Calculated properties

compound  symmetry  system  experimental value  functional  remark  result
w-BN  P63mc  (11-20) surface, 6.4 Å film  BN (cubic, F-43m): electron affinity = -0.3 eV  LDA  -  electron affinity 3.25 eV
monoclinic SnGeSSe  P21/m  -  -  rev-vdW-DF2  without LO-TO splitting  highest zone-center phonon 268 cm-1
monoclinic AgAlCl4  C2/m  -  -  PBE+D3(BJ)  -  lattice constant a 11.60 Å; lattice constant b 3.501 Å; lattice constant c 6.801 Å; density 3.428 g/cm³; mean distance to the nearest neighbour 2.393 Å; β of the conventional cell 104.0 °
hcp Al  -  neutral Al_i, 48-site supercell  -  PBEsol  -  largest shift of a host atom 1.378 Å
tetragonal CsPbBr3  I4/mcm  (100)-oriented surface, 8.3-Å-thick slab  CsPbBr3 (perovskite, Pnma): ionisation energy = 5.5 eV (film, ultraviolet photoelectron spectroscopy)  PBE  -  ionization potential 6.13 eV
K2NaCl3  P-3m1  (11-20) surface, 6.5 Å film  -  PBE  -  ionization potential 5.76 eV
SnGeSb4Te8  P2/m  -  -  SCAN  doubtful: it includes the strain energy of another functional's geometry  energy of mixing from GeSb2Te4 and SnSb2Te4 in the R-3m structure -1.752 meV/atom
ilmenite-type LiAsO3  R-3  Bi substituting for As, 1 in 8  -  PBEsol  doubtful: it includes the strain energy of another functional's geometry  substitution energy 2.40 eV
orthorhombic Ge2N2O  Cmc21  (010)-oriented surface, 11.7-Å-thick slab  -  WC  doubtful: it includes the strain energy of another functional's geometry  surface energy 1.57 J/m2
hcp Zn  -  (0001)-oriented surface, 21.6-Å-thick slab  surface energy = 0.575 J/m² (hcp, single crystal, (0001) face, cleavage)  PBEsol  doubtful  surface energy 0.53 J/m2
fcc Sn  -  neutral v_Sn, 27-site supercell  -  r2SCAN  doubtful  density of states within about 0.4 eV of the Fermi level 0.570 states/eV per atom
monoclinic In3GaSe3S  Pm  two-dimensional crystal, number of layers: 2  -  PBE+D3  -  computed band gap 1.17 eV
tetragonal SiGe  I-4m2  neutral Si_Ge (next to 2 Ge and 2 Si), (001)-oriented, in-plane biaxial strain of -0.8%, supercell size 30 atoms  Si0.5Ge0.5 (alloy, amorphous): optical gap = 1.43 eV (film, hydrogenated a-Si,Ge:H, about 50 at.% Ge, magnetron sputtered, Tauc plot)  PBEsol  doubtful: the k-points may have missed a band edge, or a crossing of bands  computed widest gap near the Fermi level 0.425 eV; computed gap between filled and empty levels 0.425 eV
tetragonal PtCuAl4  I422  (100)-oriented surface, 12.2-Å-thick slab  -  PET-MAD-S 1.6 (machine-learned potential)  -  surface energy 1.59 J/m2
Cu3Zn2  Immm  (001) surface, 13.3 Å film  -  PBEsol  doubtful: it includes the strain energy of another functional's geometry  surface energy 1.77 J/m2
BiScInSbTe6  -  two-dimensional crystal  -  PW91  -  ionization potential 5.24 eV
α-Rh2O3  -  (0001)-oriented surface, 9.3-Å-thick slab  -  LDA  -  electron affinity 4.75 eV
trigonal WSSe  P-3m1  two-dimensional crystal, number of layers: 1  -  HSE06  doubtful  ionization potential 6.18 eV
trigonal SnPt3S8  P-3m1  two-dimensional crystal, number of layers: 2  -  PBE+D3(BJ)  doubtful  electron effective mass 0.39 m_e
tetragonal BaPtSi3  I4mm  (100)-oriented surface, 6.6-Å-thick slab  -  PBEsol  -  work function 3.72 eV
HfTi3O8  Cmmm  neutral O vacancy (site 1 of 3), 24-atom cell  -  LDA  -  computed widest gap near the Fermi level 2.420 eV; computed gap between filled and empty levels 0.000 eV
orthorhombic Ag3Cu3Sn2  Pmm2  neutral v_Ag (site 2 of 2), 32-atom supercell, -0.75% in-plane biaxial strain, (100)-oriented in the ordered crystal's frame  -  PBE  -  density of states within about 0.4 eV of the Fermi level 0.258 states/eV per atom
orthorhombic tridymite (SiO2)  C2221  (110)-oriented surface, 13.1-Å-thick slab  SiO2 (P3221): optical gap = 8.5 eV (the onset of absorption, not the exciton's peak, at 80 K, by optical absorption, on a single crystal)  WC  -  computed band gap 1.66 eV
monoclinic Bi3SbTe6  Cm  -  -  HSE03  -  computed band gap 0.35 eV
tetragonal WAlBi  I4mm  -  -  AM05  -  density of states within about 0.4 eV of the Fermi level 0.362 states/eV per atom
rutile VO2  P42/mnm  (001) surface, 7.0 Å film  -  PBE+U  -  largest spin moment on one atom 1.273 μB
tetragonal Hf2Ga  I4/mcm  neutral Ga_Hf, Hf-rich environment, 24 atoms per supercell  -  PET-OMAD-S (machine-learned potential)  -  formation energy 2.12 eV
Ge2Sb2Te5  Cm  (010) surface, 6.1 Å film  bulk Ge2Sb2Te5 (amorphous): optical gap = 0.7 eV (Tauc gap, r = 2, approximate, Tauc plot)  HSE06  -  computed band gap 0.98 eV
oP10-FeB4  -  (010)-oriented surface, 7.9-Å-thick slab  -  PBEsol  doubtful  work function 5.84 eV
SnSiGe2  P-4m2  -  -  PBEsol  -  transverse speed of sound in a polycrystal 2.880 km/s; elastic Debye temperature 326.6 K
hexagonal HfSe2  P63/mmc  -  HfSe2 (P-3m1): density = 7.46 g/cm³  PBE+D3(BJ)  -  lattice constant a 3.632 Å; lattice constant c 12.70 Å; density 7.705 g/cm³; mean distance to the nearest neighbour 2.685 Å; mean spacing of the layers 6.348 Å
triclinic W4S5Se3  P1  neutral Se_S (site 5 of 5), 24-atom cell, chemical potentials of the pure elements  -  r2SCAN+rVV10  doubtful: it includes the strain energy of another functional's geometry  formation energy 0.67 eV